Calculated properties

| Formula | Space group | System | Theory | Result | experiment |
|---|---|---|---|---|---|
| Ga3As2Sb | P3m1 | - | GGA-PBE | formation energy -0.26 eV atom⁻¹ | - |
| GaS | - | atomically thin sheet, ε$_{biax}$ = +2.4% in plane | r²SCAN | lowest zone-center optical phonon frequency (negative if imaginary) 72.55 cm⁻¹ | - |
| MgO | - | +1.5% [110] uniaxial strain, lateral dimensions fixed | PBE+D3(BJ) | calculated bandgap 4.59 eV | unstrained MgO (rock salt, Fm-3m): band gap 7.83 eV |
| Mo$_{4}$GaSe$_{8}$ | F$\bar{4}$3m | +0.8% (001) biaxial strain | PET-OMat-S (machine-learned potential) | mean atomic volume 21.1 Å³/atom | unstrained Mo4GaSe8 (F-43m): volume 20.17 Å³/atom (diffraction) |